Task: estimate the DFT (r2SCAN) result for CsHO (100) (Pnma) (thickness t = 8.8 Å).
Answer: surface energy γ 0.25 J m-2

Q: What does DFT-PBEsol give for the (10-10) surface of Nb6CN2 (P-31m) (9.2 Å film)?
A: The surface energy γ is 2.97 J m-2.

Task: estimate the WC result for the neutral carbon vacancy (next to 2 Mo, 2 Ta and 2 W) in tantalum tungsten molybdenum carbide TaW2Mo3C3 (Cm) (27-atom cell, μ_i = μ_i(pure element)) (remark: doubtful: it includes the strain energy of another functional's geometry).
Answer: E_f 1.34 eV

Q: What does WC give for Sc5SeS5 (010) (P-1) (thickness t = 5.5 Å) (remark: doubtful: it includes the strain energy of another functional's geometry)?
A: The surface energy γ is 1.70 J m-2.

Task: estimate the r2SCAN+rVV10 result for the neutral arsenic vacancy (site 6 of 6) in Al7PAs6 (R3m) (calculated in a cell of 42 atoms).
Answer: total spin magnetic moment of the cell 1 μB and largest atomic spin magnetic moment 0.086 μB

Q: What does HISS give for the (11-20) surface of La-Rh-Co compound La6RhCo2 (P-31m) (thickness t = 10.4 Å) (remark: doubtful: it includes the strain energy of another functional's geometry)?
A: The surface energy γ is 0.84 J m-2.

Experimentally, InAs0.50Sb0.50 (alloy, zinc blende, F-43m) has a band gap of 0.11 eV (film, 5 K, magneto-infrared transmission).
Task: estimate the hybrid DFT (HSE06) result for the (110) surface of In2AsSb (I-42d) (6.7 Å film).
Answer: calculated band gap E_g 0.81 eV

Task: estimate the DFT-PBEsol result for the (110) surface of Sc3PdO (Cmcm) (6.4 Å film).
Answer: vacuum work function 2.87 eV

Q: What does DFT (r2SCAN) give for the (110) surface of LaY2Cu (P4/mmm) (4.9 Å film)?
A: The calculated band gap E_g is 0.00 eV.

Task: estimate the DFT (LDA) result for the (11-20) surface of lanthanum palladium copper germanide La2PdCuGe2 (P-6m2) (thickness t = 4.3 Å).
Answer: vacuum work function 4.04 eV

Task: estimate the DFT (LDA) result for NaCdPS4 (100) (I-4) (thickness t = 9.6 Å).
Answer: ionisation energy 5.72 eV

Q: What does PET-OMat-S (machine-learned potential) give for the neutral titanium vacancy in titanium iron silicide TiFeSi (P-62m) (27-atom cell, μ_i = μ_i(pure element))?
A: The E_f is 3.19 eV.

Task: estimate the PET-OMat-S (machine-learned potential) result for a neutral Zr vacancy (next to 12 Co and 4 Zr) in Zr3Co8Zn (Cm) (36-atom cell, from the pure elements).
Answer: E_f 2.42 eV

Measurements on VRuCoGa (alloy, Pm-3m) find a saturation moment per atom of 0.21 μB (5 K, VSM magnetisation isotherm up to 40 kOe).
Q: What does MVS give for the V-Ru-Co-Ga compound VRuCoGa (P4mm)?
A: The magnetic moment per atom is 0.30 μB/atom.

Task: estimate the DFT (r2SCAN) result for phosphorus substituting for oxygen (next to 2 Sc and 2 Y) in yttrium scandium oxide YSc2O4 (Cmcm) (sublattice concentration 1/24).
Answer: a-axis length 3.124 Å, lattice constant b 10.33 Å, cell length c 10.61 Å, average distance from the impurity site to the 4 nearest atoms 2.487 Å and relative change in mean atomic volume 3.192 %

Q: What does rev-vdW-DF2 give for bismuth substituting for antimony in lanthanum nickel antimonide LaNiSb (P6_3/mmc) (sublattice concentration 1/8)?
A: The electronic density of states near the Fermi level (within about 0.4 eV) is 0.631 states/eV per atom.

Q: What does vdW-DF-cx give for the rhodium gallium germanide Rh2Ga2Ge (C2/m)?
A: The calculated band gap E_g is 0.00 eV.

Task: estimate the hybrid DFT (HSE06) result for Hf5AlSn2 (C2/c).
Answer: electronic density of states near the Fermi level (within about 0.4 eV) 0.613 states/eV per atom

Q: What does DFT (r2SCAN) give for iron substituting for aluminum (11-fold site) in Cu-Al compound Cu2Al3 (P-3m1) (sublattice concentration 1/18) (remark: doubtful)?
A: The substitution energy E_sub is 0.36 eV.

Task: estimate the DFT-PBEsol result for the (010) surface of Nb-Cr compound Nb5Cr (Cmmm) (thickness t = 13.4 Å).
Answer: vacuum work function 4.60 eV

Task: estimate the DFT (r2SCAN) result for the (11-20) surface of potassium scandium selenide KScSe2 (R-3m) (thickness t = 5.9 Å).
Answer: calculated band gap E_g 1.52 eV

Task: estimate the BEEF-vdW result for the (100) surface of Fe-Pt-Ni compound Fe2Pt2Ni3 (C2/m) (thickness t = 8.1 Å).
Answer: electronic density of states near the Fermi level (within about 0.2 eV) 1.014 states/eV per atom, spin polarisation of the electronic states near the Fermi level -62.47 % and largest atomic spin magnetic moment 3.028 μB

Q: What does DFT-PBEsol give for iron substituting for silicon in pentatitanium trisilicide (Ti5Si3) (P6_3/mcm) (sublattice concentration 1/12)?
A: The electronic density of states near the Fermi level (within about 0.4 eV) is 0.798 states/eV per atom.

Q: What does r2SCAN+SOC give for the (010) surface of calcium silver gallium nitride Ca2AgGaN (P2_1/m) (thickness t = 7.2 Å)?
A: The electronic density of states near the Fermi level (within about 0.2 eV) is 0.330 states/eV per atom.

Task: estimate the hybrid DFT (HSE06) result for a neutral Al vacancy (site 1 of 2) in MgAl4O7 (C2/c) (48-atom cell, from the pure elements).
Answer: E_f 13.07 eV

Q: What does hybrid DFT (HSE06) give for neutral oxygen at an interstitial site in Rh-Co-Zn compound Rh9Co2Zn (P4/mmm) (calculated in a cell of 48 atoms) (remark: doubtful: the cells may be in different spin or electronic states, so their differences needn't come from the stated change)?
A: The total spin magnetic moment of the cell is 26.33 μB.

Q: What does DFT (r2SCAN) give for ordered Ge0.375Sn0.125Si0.5 (Cm)?
A: The average distance from Si to its 4 nearest neighbors is 2.407 Å and the average distance from Sn to its 4 nearest neighbors is 2.594 Å.

Task: estimate the DFT (r2SCAN) result for the (001) surface of lead cadmium telluride Pb2CdTe3 (Immm) (thickness t = 19.9 Å).
Answer: mean nearest-neighbor separation 3.082 Å, slab thickness between the outermost nuclei 17.66 Å and smallest interatomic separation 2.883 Å

Task: estimate the r2SCAN+rVV10 result for potassium substituting for strontium in SFRO (Sr2FeReO6) (I4/m) (sublattice concentration 1/6) (remark: doubtful).
Answer: electronic density of states near the Fermi level (within about 0.4 eV) 0.215 states/eV per atom, spin polarisation of the electronic states near the Fermi level -98.09 %, total spin magnetic moment of the cell 10 μB and largest atomic spin magnetic moment 3.852 μB

Task: estimate the hybrid DFT (HSE06) result for arsenic substituting for gallium in MAX-phase V2GaC (sublattice concentration 1/8).
Answer: electronic density of states near the Fermi level (within about 0.4 eV) 0.390 states/eV per atom

Q: What does DFT (r2SCAN) give for Y8Si5As (I-4)?
A: The electronic density of states near the Fermi level (within about 0.4 eV) is 0.580 states/eV per atom.

Task: estimate the DFT-PBEsol result for the Nb-Ir-Cu-Al compound NbIrCuAl (F-43m).
Answer: atomic volume 14.4 Å^3/atom